compound; symmetry; system; theory; result; measured
Mg2SnSiO6; R3; -; PBE; "Voigt–Reuss–Hill shear modulus 88.48 GPa; VRH-averaged elastic modulus E 222.9 GPa; single-crystal elastic constant C11 330.3 GPa; single-crystal elastic constant C12 126.8 GPa; single-crystal elastic constant C13 65.12 GPa"; -
ZnSnO2; P4mm; -; LDA; electron effective mass m* 0.47 m0; -
cubic aluminium nitride; F-43m; at 3 GPa; PBE; enthalpy referenced to the hexagonal wurtzite (WZ) structure 21.94 meV atom⁻¹; -
ordered In0.25Al0.75N; Cm; -; r²SCAN; average volume per atom 11.6 Å³/atom; -
MnCoPt3Pd3; P-4m2; -3.6% uniaxial strain along [001], other dimensions held; PBE; magnetic moment per atom 0.94 Bohr magnetons per atom; -
TaWTi2Si4; Pmm2; +2% biaxial strain in the (100) plane; PBE; computed bandgap 0.00 eV; -
LiRhSc2; Fm-3m; -; PBEsol; E_form -0.53 eV/atom; -
TaSnPtS6; P3m1; at 2 GPa; r²SCAN; computed bandgap 0.00 eV; -
HfTa2NbO8; Imm2; -0.8% biaxial strain in the (100) plane; PBE; average volume per atom 12.1 Å³/atom; -
HfSnO4; Cmmm; -; HSEsol; computed bandgap 3.74 eV; -
hexagonal gadolinium(III) oxide; -; -; SevenNet-l3i5 (machine-learned potential); average volume per atom 14.5 Å³/atom; Gd2O3 (Ia-3): volume = 15.80 Å³/atom (293 K, diffraction)
cadmium(II) iodide; -; 2D slab, -2% biaxial strain in its plane; WC; electron effective mass m* 0.46 m0; -